First-principles data

Task: estimate the vdW-DF-C09 result for MgSr2S3 (space group P-3m1, no. 164).
Answer: atomic volume 23.6 Å³ per atom

Task: estimate the PET-OMat-S (machine-learned potential) result for In4GaP4Bi (space group Imm2, no. 44).
Answer: atomic volume 27.6 Å³ per atom

Task: estimate the PET-OMat-S (machine-learned potential) result for Ge8S3SeTe4 (space group R-3m).
Answer: atomic volume 23.9 Å³ per atom

Q: What does PET-OMat-S (machine-learned potential) give for GaTi2 (space group P-62m, no. 189)?
A: The atomic volume is 16.7 Å³ per atom.
Measurements on GaTi2 (P63/mmc) find a volume of 16.15 Å³/atom (diffraction).

Q: What does GGA-PBEsol give for CoCu5 (space group P4/mmm)?
A: The atomic volume is 11.2 Å³ per atom.

Q: What does r²SCAN give for InPdAu2 (space group I4/mmm, no. 139)?
A: The atomic volume is 17.5 Å³ per atom.

Task: estimate the r²SCAN result for ZnMgO2 (space group P4/nmm, no. 129) ((001) in-plane biaxial strain of -3%).
Answer: atomic volume 9.2 Å³ per atom

Q: What does HSE give for CdLaAuGa (space group F-43m)?
A: The atomic volume is 22.9 Å³ per atom.

Task: estimate the r²SCAN result for AgSn2 (space group I4/mcm).
Answer: atomic volume 23.7 Å³ per atom

Q: What does HSE give for CuYO2 (space group C2/m)?
A: The atomic volume is 15.3 Å³ per atom.

Q: What does SevenNet-0 (machine-learned potential) give for TlZnCsF4 (space group I4mm, no. 107) (+3% strain applied along the [001] axis)?
A: The atomic volume is 19.7 Å³ per atom.

Q: What does GGA-PBEsol give for Ba2N2Cl (space group C2/c, no. 15)?
A: The atomic volume is 22.6 Å³ per atom.

Q: What does r²SCAN give for IrKCs2O6 (space group Fm-3m, no. 225)?
A: The atomic volume is 18.3 Å³ per atom.

Q: What does OFR2 give for Cu4Ca4SbAs3 (space group I4mm, no. 107) (at 20 GPa)?
A: The atomic volume is 16.4 Å³ per atom.

Task: estimate the GGA-PBEsol result for AlGa2Tl2As5 (space group I-4m2, no. 119).
Answer: atomic volume 25.5 Å³ per atom

Task: estimate the r²SCAN result for NaAgTe (space group F-43m) (remark: doubtful).
Answer: atomic volume 27.1 Å³ per atom